First-principles data

AgPb$_3$ (space group I4/mmm, no. 139), +1.5% isotropic strain within the (100) plane by DFT-PBEsol -> lattice parameter c 9.675 Å, crystallographic density D$_x$ 11.38 g cm⁻³, average nearest-neighbor distance 3.291 Å, shortest Ag–neighbor distance in the first coordination shell 3.282 Å, longest Ag–X distance (X = first-shell neighbor) 3.456 Å, strain along the (100) plane normal -2.912 %
ZrSe$_2$, 2D sheet, lattice parameters set to PtSe$_2$ values by DFT-PBE -> calculated band gap 0.2 eV
GaAlBi$_2$ (space group P-4m2, no. 115), ε_[001] = +2%, uniaxial by DFT (LDA) -> lowest zone-centre optic mode frequency (negative when imaginary) 37.29 1/cm
NbOTe, 2D sheet, lattice parameters set to NbOSe values by PW91 -> calculated band gap 0.0 eV
In2AlP3 (space group Imm2) by PBE0@PBE -> calculated band gap 2.7 eV
BaAl2ZrO6 (space group Imm2) by DFT-r2SCAN -> calculated min. direct gap 3.771 eV
Ga3Li (space group Pm-3m), -2.4% biaxial strain in the (111) plane by DFT-r2SCAN (remark: without LO-TO splitting) -> highest phonon wavenumber at q = 0 (without LO–TO splitting) 348 1/cm
KMgP (space group P4/nmm, no. 129), -3% isotropic strain within the (110) plane by DFT-PBEsol -> low-frequency dielectric constant 11
Al$_2$SiO$_5$ (space group C2/c, no. 15) by DFT (LDA) (remark: doubtful: it includes the strain energy of another functional's geometry) -> ΔE relative to P-1 37.68 meV per atom
h-BN (space group P63/mmc), +2.4% biaxial strain in the (0001) plane by LDA (VWN) -> CBM effective mass 0.51 m0
ZnGeSi₂N₄ (space group I-4), uniaxial [001] strain of -3% by DFT-PBEsol -> mean ε$_{trans}$ 1.166 %
Pt$_2$Pd$_3$RuSi$_3$ (space group Pm, no. 6), ε_[100] = -0.75%, uniaxial by PET-OMat-S (machine-learned potential) -> energy difference ΔE with respect to the unstrained lattice 0.380 meV per atom, uniaxial stress (tension positive) -1.084 GPa
Cu$_5$Pb$_2$O$_6$ (space group P-31m, no. 162) by SevenNet-0 (machine-learned potential) -> bulk elastic modulus 96 GPa
WSiC$_2$ (space group R3m, no. 160), ε_[0001] = +2.25%, uniaxial by DFT-PBEsol -> density of states within about 0.2 eV of the Fermi energy 0.404 states/eV per atom, avg. Fermi velocity v$_F$ 3.409 10⁵ m/s
YCI, 2D sheet, in-plane strain: +1.2%, biaxial by revPBE -> density of states within about 0.2 eV of the Fermi energy 0.298 states/eV per atom
ZnSnO$_3$ (space group Pnma, no. 62) by HSE06@PBE -> calculated min. direct gap 2.648 eV [measured: ZnSnO3 (R-3): band gap = 3.7 eV (powder, optical absorption)]
Hf$_4$ZrCN$_4$ (space group Imm2, no. 44), -2.4% isotropic strain within the (001) plane by DFT-PBEsol -> density of states within about 0.2 eV of the Fermi energy 0.269 states/eV per atom, energy difference ΔE with respect to the unstrained lattice 25.16 meV per atom, mean in-plane normal stress in the tension-positive convention -14.73 GPa
Al4SbAs3 (space group Pmm2) by PET-OMat-S (machine-learned potential) -> Hill shear modulus 36.52 GPa, VRH Young's modulus 91.58 GPa, ν$_{VRH}$ 0.254, empirically estimated Vickers hardness 5.514 GPa, longitudinal sound speed in the polycrystalline material 5.427 km/s, shear sound speed (polycrystalline) 3.117 km/s
BaCaGa$_2$Bi$_2$ (space group P2/m, no. 10), ε_[100] = +2.4%, uniaxial by DFT-PBEsol -> longest Ba–X distance (X = first-shell neighbor) 3.726 Å, mean ε$_{trans}$ -0.454 %
spinel FeCr$_2$S$_4$, at a pressure of 4 GPa by DFT-r2SCAN -> density of states within about 0.4 eV of the Fermi energy 0.366 states/eV per atom, spin polarization P close to the Fermi level 97.04 %, maximum atom-resolved spin moment 3.231 Bohr magnetons [measured: FeCr2S4 (Fd-3m): ordered moment = 3.69 μB (for Fe, at 4 K, by neutron diffraction, on a powder)]
B2 MgAu (space group Pm-3m) by LAK -> V/N 18 Å^3/atom [measured: volume = 17.48 Å³/atom (diffraction)]
CrMoB2 (space group I-4m2) by MACE-MPA-0 (machine-learned potential) -> bulk elastic modulus 311 GPa
RuNiCu2 (space group P4/mmm) by DFT (LDA) -> density of states within about 0.2 eV of the Fermi energy 1.440 states/eV per atom, avg. Fermi velocity v$_F$ 2.069 10⁵ m/s, spin polarization P close to the Fermi level -41.37 %, maximum atom-resolved spin moment 0.674 Bohr magnetons
AgInCr$_4$Se$_8$ (space group F-43m, no. 216), -2.25% isotropic strain within the (111) plane by DFT-PBEsol -> density of states within about 0.4 eV of the Fermi energy 0.130 states/eV per atom, spin polarization P close to the Fermi level 44.63 %, maximum atom-resolved spin moment 2.771 Bohr magnetons, energy difference ΔE with respect to the unstrained lattice 8.619 meV per atom, mean in-plane normal stress in the tension-positive convention -2.837 GPa